Computed values

Au8Sn (I4/mmm) by SOGGA => V/N 17.3 A^3/atom
ScAgCuIn (F-43m), +1% biaxial strain in the (001) plane by HISS => V/N 18.0 A^3/atom
AgTlSe (Pnma), biaxial ε<sub>∥</sub> = -0.8%, (010) plane by r²SCAN => V/N 24.6 A^3/atom [experiment: unstrained AgTlSe (Pnma): volume = 25.11 Å³/atom (diffraction)]
Fe<sub>2</sub>PdAl<sub>3</sub> (P-3m1) by MS-B86bl => V/N 12.4 A^3/atom
Pd<sub>5</sub>Ga (P-62m) by r²SCAN => V/N 14.7 A^3/atom
Ba<sub>2</sub>Sc<sub>2</sub>Si<sub>2</sub>O (I4/mmm) by r²SCAN => V/N 24.7 A^3/atom
NiCuAg3 (Cm) by EAM (force field) => V/N 15.2 A^3/atom
K2TlAsCl6 (R3) by r²SCAN => V/N 31.5 A^3/atom